We ran r²SCAN on a neutral Te vacancy in a sheet of WSeTe (36-atom cell) (remark: doubtful) and found that its ionization potential is 5.52 eV.
When a (11-20)-oriented rhombohedral BiIn<sub>2</sub>P surface [No. 160] (8.8 Å thick film) is calculated with PBE, the ionization potential is 4.35 eV.
When the (11-20) surface of MgZnSe2 [R3m] (16.6 Å film) is calculated with HSE06@PBE, the ionization potential is 6.57 eV.
When a (11-20)-oriented trigonal AlGaNP surface [No. 156] (8.6 Å thick film) is calculated with MS2, the ionization potential is 5.13 eV.
We ran PBE+D3(BJ) on a (110)-oriented B2 CsH surface (21.8 Å thick film) and found that its ionization potential is 2.80 eV.
We ran HSE06 on a sheet of Bi2InSbTe6 [Pm] (1 layer) (remark: doubtful) and found that its ionization potential is 5.59 eV.
We ran PBE on the (110) surface of chalcopyrite CuInS2 [I-42d] (7.9 Å film) and found that its ionization potential is 5.09 eV. When CuInS2 (I-42d) is measured, the ionisation energy is 5.05 eV.
When a (10-10)-oriented OZn surface (11.2 Å thick film) is calculated with HSE06@PBE, the ionization potential is 7.24 eV. When the (10-10) surface of OZn (P63mc) is measured, the ionisation energy is 7.82 eV ((10-10) face).
We ran HSE06@PBE on a free-standing 2D crystal of CdI2-type HfS<sub>2</sub> (4L) and found that its ionization potential is 6.85 eV.
When a sheet of In2TeS is calculated with r²SCAN (remark: doubtful), the ionization potential is 5.86 eV.
We ran HSEsol on the (110) surface of zinc-blende CuCl [F-43m] (17.3 Å film) (remark: doubtful: the cells may differ in a second way, such as a distortion that only some of them made, so their differences needn't come from the stated change) and found that its ionization potential is 6.72 eV.
We ran PBEsol on the (100) surface of baddeleyite-type TiO2 [P21/c] (9.4 Å film) and found that its ionization potential is 7.60 eV. Experiment gives TiO2 (phase not stated) an ionisation energy of 7.3 eV.
We ran PBE on the (010) surface of Ba2LaNbO6 [C2/m] (6.1 Å film) and found that its ionization potential is 4.33 eV.
When a (11-20)-oriented rhombohedral ordered In<sub>0.5</sub>Al<sub>0.5</sub>P<sub>0.5</sub>As<sub>0.5</sub> surface [No. 160] (6.1 Å thick film) is calculated with HSE06, the ionization potential is 5.72 eV.
We ran rVV10 on the (100) surface of HfO2 [Pca21] (5.2 Å film) and found that its ionization potential is 7.54 eV.
When a (001)-oriented B1 HNa surface (16.8 Å thick film) is calculated with WC, the ionization potential is 4.15 eV.
We ran LDA on a (0001)-oriented α-quartz GeO<sub>2</sub> surface (5.6 Å thick film) and found that its ionization potential is 8.26 eV.
When a (11-20)-oriented PbSb2O6-type CaO<sub>6</sub>Sb<sub>2</sub> surface (10.5 Å thick film) is calculated with PBE+D4, the ionization potential is 7.11 eV.
We ran PBE0@PBE on a (11-20)-oriented trigonal ordered Ga<sub>0.5</sub>Al<sub>0.5</sub>P surface [No. 156] (7.8 Å thick film) and found that its ionization potential is 6.50 eV.
When a free-standing 2D crystal of SSb<sub>3</sub>Sc<sub>3</sub>Se<sub>2</sub>Te<sub>6</sub> is calculated with HSE06 (remark: doubtful), the ionization potential is 4.41 eV.
We ran PBE on a (11-20)-oriented trigonal ordered Mg<sub>0.25</sub>Zn<sub>0.75</sub>S<sub>0.5</sub>Se<sub>0.5</sub> surface [No. 156] (4.0 Å thick film) and found that its ionization potential is 6.14 eV.
We ran PBE+rVV10L on a free-standing 2D crystal of monoclinic ordered In<sub>0.5</sub>Ga<sub>0.5</sub>Se [No. 8] (2L) and found that its ionization potential is 5.57 eV.
When a (11-20)-oriented hexagonal ordered MgS<sub>0.25</sub>Se<sub>0.75</sub> surface [No. 187] (4.5 Å thick film) is calculated with r²SCAN, the ionization potential is 6.13 eV.
When the (10-10) surface of wurtzite AlN [P63mc] (16.2 Å film) is calculated with HSE06+D3(BJ)-ATM, the ionization potential is 6.37 eV. Experimentally, AlN (P63mc) has an ionisation energy of 9.5 eV (air-exposed epitaxial film, unchanged after sputter and anneal, synchrotron ARUPS).